NbW [Imma, #74] was studied in r2SCAN, where its electronic DOS in a window of about ±0.4 eV centered on the Fermi energy equals 0.705 states/eV per atom.
chalcostibite CuSbS2 [Pnma] (+1.5% uniaxial strain along [100]) was studied in HSE06, where its calculated band-gap energy equals 1.60 eV. As measured, unstrained CuSbS2 (Pnma) has a band gap of 1.5 eV (approximate).
Within LDA, VCuAl [I4mm, #107] is found to have a volume of 12.6 A^3/atom.
Within r²SCAN+D3(BJ), MgCd3Hg2Se2Te4 [P1] is found to have a directionally averaged hole effective mass (harmonic mean) of 0.197 m_e and an enthalpy of mixing ΔH_mix from the Cm end members Cd2HgSeTe2 and Mg2HgSeTe2 of -2.650 meV/atom.
Within LDA, RuCd2 [P4/mmm, #123] is found to have a lowest optical phonon frequency at Γ (imaginary shown as negative) of 65.85 1/cm.
Hg2Al [Cmmm] was studied in PET-MAD-S 1.6 (machine-learned potential), where its volume equals 22.2 A^3/atom.
Na2AcYS4 [P2/m, #10] (pressurized to 4.5 GPa) was studied in PBEsol (remark: without LO-TO splitting), where its ω_max(Γ) equals 290 1/cm.
Within r2SCAN, CuAl3P2Se2 [P-4m2, #115] (in the CuGa3P2Se2 lattice) is found to have a calculated band-gap energy of 1.20 eV.
CaLa2PtO [P4/mmm, #123] was studied in HSE06 (remark: doubtful: it includes the strain energy of another functional's geometry), where its formation energy equals -1.51 eV/atom.
Within HSE06+BSE, YAsO2F2 [P-4m2, #115] is found to have an electron–hole binding energy of the lowest direct excitonic state of 0.428 eV, a R at 589 nm of 20.35 % and a real part of the complex refractive index at 589 nm of 2.644.
Within PET-MAD-S 1.6 (machine-learned potential), LiCa2AgBr6 [R3] is found to have a lowest optical phonon frequency at Γ (imaginary shown as negative) of 49.48 1/cm.
InGaPSb [Pmm2, #25] (uniaxial strain ε = -1.5% along [100]) was studied in CHGNet 0.3.0 (machine-learned potential) (remark: doubtful: it relaxed to a cell whose proportions differ from the given one's by over 8%), where its volume equals 27.2 A^3/atom.
Ba3SrCu2O4Se2 [I4mm, #107] was studied in PBEsol+DMFT, where its highest long-lived on-site d-electron moment in the paramagnetic (PM) phase equals 0.016 μB, its largest instantaneous d-shell magnetic moment equals 0.321 μB and its QP mass enhancement equals 1.001.
Within PBEsol, LiInTe2 [P-3m1] (-1.5% uniaxial strain along [11-20]) is found to have an E(ε) − E(0) of 1.009 meV/atom and an axial stress under uniaxial loading (tensile positive) of -0.843 GPa.
Within optB86b-vdW, TaIr [Cmmm, #65] (in the VIr lattice) is found to have an electronic DOS in a window of about ±0.2 eV centered on the Fermi energy of 0.634 states/eV per atom and a mean Fermi velocity ⟨v_F⟩ of 4.279 10⁵ m/s.
TiWCoPt [Pmmm, #47] was studied in PBEsol, where its calculated band-gap energy equals 0.00 eV.
Within LDA, NbNiCuAl [P63mc] is found to have a calculated band-gap energy of 0.00 eV.
C3FN [P21/m] was studied in rVV10 (remark: without LO-TO splitting), where its ω_max(Γ) equals 2374 1/cm.
KBe2BO3F2 [R32] (-0.75% biaxial strain in the (10-10) plane) was studied in PBEsol, where its volume equals 11.7 A^3/atom. Experimentally, unstrained KBe2BO3F2 (R32) has a volume of 11.78 Å³/atom (diffraction).
Within PBEsol, YBaCuFeO5 [P4mm, #99] (uniaxial strain ε = -1% along [001]) (remark: not the ground state; without LO-TO splitting) is found to have an ω_max(Γ) of 587 1/cm. Experiment gives unstrained YBaCuFeO5 (alloy, P4/mmm) a highest zone-centre phonon of 675 cm⁻¹ (300 K, Raman).
Within r2SCAN, MoNiAl [Imma, #74] is found to have a volumetric mass density of 7.756 g/cm3, a mean nearest-neighbour distance of 2.511 Å, a cell length a of 4.752 Å, a lattice parameter b of 4.914 Å, a unit-cell parameter c of 6.662 Å and an avg. NN distance at the Al site (6 neighbors) of 2.410 Å.
Within r2SCAN, FePb2 [P42/mnm, #136] (remark: not the ground state) is found to have a volumetric mass density of 9.784 g/cm3, a mean nearest-neighbour distance of 2.654 Å, a cell length a of 6.684 Å, a unit-cell parameter c of 3.573 Å and an avg. NN distance at the Pb site (4 neighbors) of 2.925 Å.
Ga6AlAsSb6 [Imm2, #44] (uniaxial strain ε = -0.5% along [100]) was studied in HSE06, where its lowest optical phonon frequency at Γ (imaginary shown as negative) equals 41.40 1/cm.
RuC2 [Immm] was studied in HSE06, where its calculated band-gap energy equals 0.00 eV.